W3CuAl2 (P2/m) by PET-OMat-S (machine-learned potential) => softest optical mode frequency at q = 0 (negative if unstable) -27.16 1/cm
ScZn2Al3 (P6/mmm, No. 191) by DFT-r2SCAN => softest optical mode frequency at q = 0 (negative if unstable) 60.29 1/cm
In2Al4AsPSb4 (Cm, No. 8) by PET-MAD-S 1.6 (machine-learned potential) => G_VRH 26.73 GPa, E_VRH 68.79 GPa, maximum zone-centre vibrational frequency of the computational cell 345.6 1/cm, alloy formation enthalpy from the P3m1 parent compounds InAl2PSb2 and InAl2AsSb2 -0.444 meV atom⁻¹, νH 0.287, empirical Vickers hardness estimate 4.036 GPa
TaRuP (F-43m) by DFT-r2SCAN => hole effective mass (harmonic mean over directions) 0.620 m_e
Zr4FePd (P4/mmm, No. 123) by r²SCAN+rVV10 => atomic volume 19.1 Å³/atom
Na3LiSr2O4 (Cm, No. 8), -2% biaxial strain in the (100) plane by DFT-r2SCAN => atomic volume 14.2 Å³/atom
MgMoO4 (magnesium molybdate) (I41/amd, No. 141) by HSEsol => calculated direct band gap 5.145 eV; vs experiment: MgMoO4 (C2/m): band gap = 4.97 eV (single crystal, optical absorption edge)
Ga5NP4 (Imm2, No. 44) by DFT-r2SCAN => E_f -0.44 eV/atom
MoZn2Ga (P4/mmm, No. 123) by PBEsol+DMFT => largest local d moment surviving at long times in the paramagnet 0.377 μ_B, largest instantaneous d-electron local moment 1.747 μ_B, mass enhancement factor 1.305
IrRh7 (Fm-3m, No. 225) by PET-OMat-S (machine-learned potential) => aggregate compressional wave velocity VP 5.825 km/s, polycrystalline transverse sound velocity 3.349 km/s, Debye temperature ΘD from the average sound velocity 458.4 K
TiZr3Nb2N6 (P-6m2) by PET-MAD-S 1.6 (machine-learned potential) => c44 154.0 GPa, νH 0.206, aggregate compressional wave velocity VP 8.062 km/s, polycrystalline transverse sound velocity 4.907 km/s, Debye temperature ΘD from the average sound velocity 722.5 K
LiCdSb (F-43m) by B3PW91 => atomic volume 25.1 Å³/atom
Hf4PtPd (P4/mmm, No. 123), +1.2% uniaxial strain along [001] by DFT-PBEsol => atomic volume 18.9 Å³/atom
NaSr2AcTe4 (P2/m, No. 10) by DFT-r2SCAN => electron band mass 0.41 m_e
Pt5Cd (P4/mmm, No. 123) by MACE-MPA-0 (machine-learned potential) => bulk modulus B0 209 GPa
CdZn3TeSSe2 (Amm2, No. 38) by DFT-PBEsol => polycrystalline transverse sound velocity 2.045 km/s, Debye temperature ΘD from the average sound velocity 235.6 K
CaAl2Te4 (I422, No. 97) by DFT (LDA) => E_f -0.76 eV/atom
HfTiNbPd (P4mm, No. 99) by DFT-r2SCAN => 300 K lattice-scattering resistivity in the basal plane 21.80 μΩ-cm, 300 K lattice-scattering resistivity along c 40.32 μΩ-cm, λep 0.581, mean free path of electrons at 300 K 3.980 nm
V3Ag4 (P6/mmm, No. 191) by OFR2 => average DOS within approximately ±0.2 eV of the Fermi level 0.689 states/eV per atom
Pt3RhCu2Al6 (I4mm, No. 107) by vdW-DF2 => average DOS within approximately ±0.4 eV of the Fermi level 0.358 states/eV per atom
KNa2MgH5 (Immm) by DFT-r2SCAN => lattice constant a 3.821 angstrom, lattice parameter b 5.876 angstrom, cell length c 11.14 angstrom, crystal density 1.519 g cm⁻³, mean nearest-neighbor separation 2.147 angstrom
Y2InAlN4 (P3m1, No. 156) by PET-OMAD-S (machine-learned potential) => bulk modulus B0 124 GPa
NbWSSe3 (P3m1, No. 156), -0.8% biaxial strain in the (0001) plane by r²SCAN+D3(BJ) => softest optical mode frequency at q = 0 (negative if unstable) 23.49 1/cm
Sr2PtAl (R3m, No. 160) by MACE-MPA-0 (machine-learned potential) => G_VRH 9.25 GPa, E_VRH 24.55 GPa, c11 46.78 GPa, c12 27.25 GPa, c13 11.91 GPa, c33 29.51 GPa
Sr3InO (Pm-3m, No. 221) by DFT-PBEsol => E_f -1.35 eV/atom
SrMgSF2 (P4mm) by AM05 => calculated E_gap 3.32 eV
La2AgSi3 (P-6m2) by DFT-PBEsol => atomic volume 21.9 Å³/atom
SnGe3Si6 (R3m, No. 160), -1.2% biaxial strain in the (0001) plane by DFT-PBEsol => atomic volume 21.7 Å³/atom
SnMoGe2 (Pmc21, No. 26) by DFT-PBEsol (remark: without LO-TO splitting) => highest-frequency Γ mode without LO–TO splitting 274 1/cm
InGaZnO4 (indium gallium zinc oxide) (R3m, No. 160), -1% biaxial strain in the (0001) plane by DFT-PBEsol => atomic volume 11.6 Å³/atom
InGa4PSb4 (R3m, No. 160) by optPBE-vdW => atomic volume 29.8 Å³/atom
wurtzite BAs (P63mc) by DFT-PBEsol => E_f -0.01 eV/atom